First-principles data

## lithium orthogermanate (space group Cmcm)
r²SCAN results
average volume per atom: 9.5 A^3/atom
expt.: volume 9.60 Å³/atom (diffraction)